Simulation summary

Within PBEsol, GeSi2O6 (C2, #5) is found to have a lattice parameter a of 8.657 Å, a lattice parameter b of 4.920 Å, a c lattice constant of 5.501 Å, a density of 3.186 g/cm³, an average nearest-neighbor distance of 1.635 Å and a β (conventional cell) of 90.64 deg.
ZrTaC2 (Pmm2) (-0.75% biaxial strain in the (001) plane) was studied in PBEsol, where its lattice parameter a equals 3.193 Å, its lattice parameter b equals 4.503 Å, its c lattice constant equals 9.710 Å, its density equals 10.57 g/cm³, its average nearest-neighbor distance equals 2.241 Å and its d_min(C–first shell) equals 2.225 Å.
Within PBE, CdZnTe2 (P-4m2, #115) (-1.6% uniaxial strain along [001]) is found to have a lattice parameter a of 4.538 Å, a c lattice constant of 6.337 Å, a density of 5.509 g/cm³, an average nearest-neighbor distance of 2.733 Å, a d_min(Zn–first shell) of 2.697 Å and a first-shell Zn bond distance (max.) of 2.697 Å.
Sc3NiB2C2 (C2/m) was studied in PBE, where its lattice parameter a equals 5.726 Å, its lattice parameter b equals 12.28 Å, its c lattice constant equals 5.726 Å and its β (conventional cell) equals 105.7 deg.
Within PBE+U, SrAgCrF6 (P-31c, #163) is found to have a lattice parameter a of 5.817 Å and a c lattice constant of 9.968 Å.
V2Al (P42/mnm) (-3.6% biaxial strain in the (001) plane) was studied in PBE, where its lattice parameter a equals 9.054 Å, its c lattice constant equals 4.898 Å, its density equals 5.329 g/cm³, its average nearest-neighbor distance equals 2.462 Å, its d_min(Al–first shell) equals 2.495 Å and its first-shell Al bond distance (max.) equals 2.883 Å.
Within r2SCAN, yttrium(III) oxide (P21/m, #11) is found to have a lattice parameter a of 9.101 Å, a lattice parameter b of 3.384 Å, a c lattice constant of 9.282 Å, a density of 5.471 g/cm³, an average nearest-neighbor distance of 2.254 Å and a β (conventional cell) of 106.5 deg. When Y2O3 (Ia-3) is measured, the density is 5.01 g/cm³ (298 K).
ZrNbCN (P4/mmm, #123) (+1% biaxial strain in the (001) plane) was studied in PBEsol, where its lattice parameter a equals 3.238 Å, its c lattice constant equals 4.465 Å, its density equals 7.456 g/cm³, its average nearest-neighbor distance equals 2.232 Å, its d_min(Nb–first shell) equals 2.232 Å and its first-shell Nb bond distance (max.) equals 2.289 Å.
Within PBEsol, YCuOS (Pmm2, #25) (at 10 GPa) is found to have a lattice parameter a of 3.714 Å, a lattice parameter b of 4.193 Å, a c lattice constant of 3.909 Å, a density of 5.470 g/cm³, an average nearest-neighbor distance of 2.112 Å and a first-shell Cu bond distance (max.) of 2.277 Å.
Within PBEsol, Pd4GeSi (P-6, #174) is found to have a lattice parameter a of 6.564 Å, a c lattice constant of 6.917 Å, a density of 10.16 g/cm³, an average nearest-neighbor distance of 2.478 Å, a d_min(Si–first shell) of 2.427 Å and a first-shell Si bond distance (max.) of 2.579 Å.
Within rev-vdW-DF2, manganese phosphorus trisulfide (C2/m, #12) (+1.5% biaxial strain in the (001) plane) is found to have a lattice parameter a of 6.083 Å, a lattice parameter b of 10.55 Å, a c lattice constant of 6.665 Å, a density of 2.963 g/cm³, an average nearest-neighbor distance of 2.159 Å and a d_min(S–first shell) of 2.051 Å. When MnPS3 (C2/m) is measured, a = 6.077, b = 10.524, c = 6.796 Å (on the paper's own axes).
Within PBEsol, TaW (Cmmm, #65) (-1.2% biaxial strain in the (100) plane) is found to have a lattice parameter a of 3.247 Å, a lattice parameter b of 4.518 Å, a c lattice constant of 4.454 Å, a density of 18.54 g/cm³, an average nearest-neighbor distance of 2.756 Å and a d_min(Ta–first shell) of 2.756 Å.
Cd4ZnO5 (R-3m, #166) (-0.8% biaxial strain in the (0001) plane) was studied in PBEsol, where its lattice parameter a equals 3.233 Å, its c lattice constant equals 40.61 Å, its density equals 8.062 g/cm³, its average nearest-neighbor distance equals 2.289 Å, its d_min(Zn–first shell) equals 2.185 Å and its first-shell Zn bond distance (max.) equals 2.185 Å.
Within PBE+U, Mn2FeTa2O8 (C2/c, #15) is found to have a lattice parameter a of 19.37 Å, a lattice parameter b of 6.139 Å, a c lattice constant of 5.307 Å and a β (conventional cell) of 90.40 deg.
Within PBEsol, Ga4AlPAs4 (Cm) (+1.5% biaxial strain in the (001) plane) is found to have a lattice parameter a of 13.37 Å, a lattice parameter b of 4.033 Å, a c lattice constant of 9.722 Å, a density of 4.682 g/cm³, an average nearest-neighbor distance of 2.427 Å and a d_min(Al–first shell) of 2.459 Å.
TiCu (R-3m, #166) was studied in PBE, where its lattice parameter a equals 2.718 Å, its c lattice constant equals 13.71 Å, its density equals 6.332 g/cm³, its average nearest-neighbor distance equals 2.718 Å and its shortest Cu nearest-neighbor distance equals 2.718 Å. Measurements on TiCu (amorphous) find a density of 6.25 g/cm³.
SnZnSi2O6 (C2/c, #15) (+2.25% biaxial strain in the (100) plane) was studied in r2SCAN, where its lattice parameter a equals 10.72 Å, its lattice parameter b equals 9.827 Å, its c lattice constant equals 5.563 Å, its density equals 4.081 g/cm³, its average nearest-neighbor distance equals 1.711 Å and its d_min(Si–first shell) equals 1.613 Å.
Within rVV10, 2H-tungsten telluride (P63/mmc, #194) (+1.5% uniaxial strain along [1-100]) is found to have a lattice parameter a of 3.635 Å, a c lattice constant of 14.21 Å, a density of 9.046 g/cm³, an average nearest-neighbor distance of 2.769 Å, a d_min(Te–first shell) of 2.769 Å and a first-shell Te bond distance (max.) of 2.780 Å. Experiment gives unstrained WTe2 (orthorhombic, Pmn21) a density of 9.51 g/cm³.
RbKCl2 (P4/mmm) (-0.8% uniaxial strain along [001]) was studied in PBE, where its lattice parameter a equals 3.921 Å, its c lattice constant equals 15.57 Å, its density equals 2.713 g/cm³, its average nearest-neighbor distance equals 3.377 Å, its d_min(K–first shell) equals 3.351 Å and its first-shell K bond distance (max.) equals 3.359 Å. In experiments on unstrained K0.5Rb0.5Cl (alloy, rock salt, Fm-3m), the density is 2.434 g/cm³ (300 K, X-ray density).
Ag2Cu2Al (Immm) (+2.4% biaxial strain in the (100) plane) was studied in r2SCAN, where its lattice parameter a equals 2.754 Å, its lattice parameter b equals 3.766 Å, its c lattice constant equals 14.29 Å, its density equals 8.285 g/cm³, its average nearest-neighbor distance equals 2.672 Å and its d_min(Al–first shell) equals 2.754 Å.
Within PBEsol, RuCo3Ge2Si2 (Cm, #8) is found to have a lattice parameter a of 11.41 Å, a lattice parameter b of 3.694 Å, a c lattice constant of 4.922 Å, a density of 7.790 g/cm³, an average nearest-neighbor distance of 2.341 Å and a β (conventional cell) of 99.92 deg.
Within PBEsol, rokühnite (H4FeO2Cl2) (+0.5% biaxial strain in the (010) plane) is found to have a lattice parameter a of 7.535 Å, a lattice parameter b of 8.351 Å, a c lattice constant of 3.471 Å, a density of 2.513 g/cm³, an average nearest-neighbor distance of 1.360 Å and a d_min(Cl–first shell) of 2.134 Å. In the lab, H4FeO2Cl2 (C2/m) shows a = 7.352, b = 8.561, c = 3.637 Å (298 K, X-ray powder diffraction, on the paper's own axes). In the lab, unstrained H4FeO2Cl2 (C2/m) shows a density of 2.358 g/cm³.
Within PBEsol, Ba2In2O5 (Ima2) (+2% uniaxial strain along [100]) is found to have a lattice parameter a of 16.86 Å, a lattice parameter b of 6.084 Å, a c lattice constant of 5.923 Å, a density of 6.388 g/cm³, an average nearest-neighbor distance of 2.211 Å and a d_min(In–first shell) of 2.055 Å. When Ba2In2O5 (Ima2) is measured, a = 16.754, b = 6.105, c = 5.973 Å (diffraction, on the paper's own axes).
yttrium niobate (P-4m2, #115) (at 4 GPa) was studied in PBEsol, where its lattice parameter a equals 3.536 Å, its c lattice constant equals 5.292 Å, its density equals 6.168 g/cm³, its average nearest-neighbor distance equals 2.085 Å, its d_min(Y–first shell) equals 2.158 Å and its first-shell Y bond distance (max.) equals 2.158 Å. As measured, YNbO4 (C2/c) at ambient pressure has a density of 5.52 g/cm³.